Calculated properties

TiMgO3(100) surface (No. 12), d_slab = 12.7 Å by PBE → ionisation energy 7.57 eV
Ge2SiC(11-20) surface (No. 160), d_slab = 3.5 Å by LDA → ionisation energy 5.04 eV
GaLiAsI(11-20) surface (No. 160), d_slab = 12.4 Å by PBE → ionisation energy 5.03 eV
thortveitite-type Y2Si2O7(110) surface, d_slab = 16.3 Å by HSE06@PBE → ionisation energy 7.64 eV
Ga5PAs2Sb2(11-20) surface (No. 160), d_slab = 4.1 Å by HSE03 → ionisation energy 5.44 eV
ZnMgTe2(11-20) surface (No. 156), d_slab = 4.5 Å by r2SCAN+rVV10 → ionisation energy 6.07 eV
P-WCu2S4, two-dimensional structure, layer count 4 by optB88-vdW → ionisation energy 5.96 eV
CsRbI2, (11-20) film, about 11 Å thick ({110} on the underlying cubic axes), with Tl for the outermost Rb by HSE06 → ionisation energy 5.95 eV
TiAg2BaS4(010) surface (No. 23), d_slab = 10.5 Å by rev-vdW-DF2 → ionisation energy 5.61 eV
zinc-blende GaN (F-43m), (110) surface, 8.0 Å film by LDA → ionisation energy 5.97 eV [lab value: GaN (P63mc): ionisation energy = 7.5 eV (p-type; sum of electron affinity and band gap)]
WS2 (No. 194), two-dimensional structure, number of layers: 1 by HSEsol → ionisation energy 6.10 eV [lab value: WS2 (R3m): ionisation energy = 5.74 eV (film, 1 layer)]
KO3Br(11-20) surface (No. 160), d_slab = 12.1 Å by r2SCAN → ionisation energy 6.81 eV